Computed values

Task: estimate the PET-MAD-S 1.6 (machine-learned potential) result for orthorhombic Hf<sub>2</sub>VCN<sub>2</sub> (Immm).
Answer: compression modulus 243 GPa

Task: estimate the HSE06 hybrid DFT result for SnGeSeTe (R3m).
Answer: theoretical electronic band gap 0.78 eV

Q: What does r2SCAN meta-GGA give for zincite (zinc monoxide) (remark: without LO-TO splitting)?
A: The highest phonon wavenumber at q = 0 (without LO–TO splitting) is 546 1/cm.
As measured, ZnO (P63mc) has a highest zone-centre phonon of 552 cm⁻¹ (the silent B1 mode, at 10 K, by inelastic neutron scattering, on a single crystal).

Q: What does PET-MAD-S 1.6 (machine-learned potential) give for gray antimony (Sb) (under biaxial strain of +0.5% in the (0001) plane)?
A: The volume per atom is 31.8 Å³ per atom.
Experimentally, unstrained Sb (R-3m) has a volume of 29.96 Å³/atom (4 K, diffraction).

Q: What does HSE06@PBE give for AgCd2CCl (Imma) (Ima2 order)?
A: The theoretical electronic band gap is 2.05 eV.

Q: What does DFT (PBE) give for GaAlNP (P3m1)?
A: The volume per atom is 15.5 Å³ per atom.

Q: What does DFT (PBE) give for orthorhombic SiSn<sub>3</sub>Se<sub>8</sub> (Cmmm) (1 GPa)?
A: The volume per atom is 26.7 Å³ per atom.

Task: estimate the r²SCAN+rVV10 result for orthorhombic Pb<sub>2</sub>BiNbO<sub>6</sub> (Pmm2) (6 GPa).
Answer: orientationally averaged effective hole mass (harmonic average) 0.584 m_0

Q: What does DFT (PBEsol) give for cubic sodium iodide (Pm-3m)?
A: The volume per atom is 31.7 Å³ per atom.
In experiments on NaI (Fm-3m), the volume is 33.90 Å³/atom (diffraction).

Task: estimate the DFT (PBEsol) result for orthorhombic FeTeS (Pmn2<sub>1</sub>) (applied [001]–[100] shear of +2.25%).
Answer: strain energy 1.867 meV per atom and shear stress τ 1.601 GPa

Task: estimate the rSCAN result for orthorhombic FeCoB<sub>2</sub> (Pmn2<sub>1</sub>) (remark: doubtful: it includes the strain energy of another functional's geometry).
Answer: formation energy from the elements -0.24 eV atom⁻¹

Q: What does DFT (PBE) give for cubic TiFe (Pm-3m)?
A: The volume per atom is 12.9 Å³ per atom.
Measurements on TiFe (Pm-3m) find a volume of 13.18 Å³/atom (diffraction).